Q: What does r2SCAN give for Ca$_4$Mg$_4$Fe$_3$H$_{22}$ (P$\bar{4}$3m)?
A: The heat of formation is -0.5 eV atom⁻¹.

Task: estimate the diffusion Monte Carlo on cohesion (with LDA's fixed nodes) result for beryllium hydride (I$\bar{4}$2d).
Answer: cohesive energy E$_{coh}$ from diffusion quantum Monte Carlo 2.79 eV atom⁻¹

Q: What does r2SCAN give for Na$_2$CuCdF$_7$ (Imma)?
A: The ρ is 4.11 g/cm^3, the energy relative to the most stable decomposition products is 17 meV per atom and the cohesive energy E$_c$ is 3.61 eV atom⁻¹.

Task: estimate the r²SCAN+U result for iron(III) oxide (C2/m).
Answer: largest site-resolved magnetic moment 3.96 Bohr magnetons
Experiment gives Fe2O3 (α, R-3c) an ordered moment of 4.9 μB (for Fe, 4.2 K).

Task: estimate the HSE06 result for Tb$_2$MgS$_4$ (Cmc2$_1$) (remark: 4f levels left out).
Answer: calculated band gap E$_g$ 2.0 eV

Task: estimate the r2SCAN result for Cu3CdTi4O12 (Im-3).
Answer: average volume per atom 10 Å³ per atom
As measured, it has a volume of 10.09 Å³/atom (diffraction).

Q: What does r²SCAN+rVV10 give for K$_4$SeBr$_2$ (R$\bar{3}$m)?
A: The average volume per atom is 41 Å³ per atom.

Task: estimate the RPBE against the same mixture result for orthorhombic potassium chlorate(VII) (compare: mixture).
Answer: ΔE$_{RPBE}$ vs. competing-phase mixture 162 meV per atom

Q: What does r²SCAN+rVV10 give for HfClF$_3$ (P2$_1$/c)?
A: The net magnetization is 0.0 μB/atom.

Q: What does PBE0 give for sodium perchlorate (I4$_1$/a)?
A: The heat of formation is -0.5 eV atom⁻¹.
In the lab, NaClO4 (Cmcm) shows a formation enthalpy of -386 kJ/mol (298 K).

Q: What does HSE06 give for BeB$_2$O$_4$ (C2/c)?
A: The calculated band gap E$_g$ is 8.6 eV.

Q: What does r2SCAN give for MnCo4B2P (I4/mcm)?
A: The average volume per atom is 10 Å³ per atom.

Task: estimate the r²SCAN+rVV10 result for Mn$_3$F$_8$ (C2/m).
Answer: heat of formation -2.8 eV atom⁻¹

Q: What does HSE06 give for Na3LuI6 (C2)?
A: The calculated band gap E$_g$ is 4.4 eV.

Q: What does HSE06 give for ReN2 (P21/c)?
A: The calculated band gap E$_g$ is 0.0 eV.

Task: estimate the r2SCAN result for Cs2CuBr4 (Pnma).
Answer: average volume per atom 38 Å³ per atom
In experiments on it, the volume is 37.30 Å³/atom (diffraction).